Volume: calculated and measured

### melilite-type Y2Be2GeO7
| source | value | notes |
|---|---|---|
| r2SCAN meta-GGA | 10.9 Å³/atom | calculated |
| experiment | 10.94 Å³/atom | diffraction |

### Te3Cl2 (P21/c)
| source | value | notes |
|---|---|---|
| PBE+D3(BJ) | 29.99 Å³/atom | calculated |
| r²SCAN+D3(BJ) | 30.97 Å³/atom | calculated |
| r²SCAN+rVV10 | 30.86 Å³/atom | calculated |
| SevenNet-l3i5+D3(BJ) (machine-learned potential) | 29.71 Å³/atom | calculated |
| r²SCAN+D4 | 31.47 Å³/atom | calculated |
| experiment | 30.26 Å³/atom | diffraction |

### Na3P11 (Pbcn)
| source | value | notes |
|---|---|---|
| r2SCAN meta-GGA | 22.96 Å³/atom | calculated |
| HSE06 hybrid DFT | 23.48 Å³/atom | calculated |
| experiment | 22.77 Å³/atom | diffraction |

### Na5SnP3 (P21/c)
| source | value | notes |
|---|---|---|
| r2SCAN meta-GGA | 22.69 Å³/atom | calculated |
| HSE06 hybrid DFT | 22.74 Å³/atom | calculated |
| experiment | 23.00 Å³/atom | diffraction |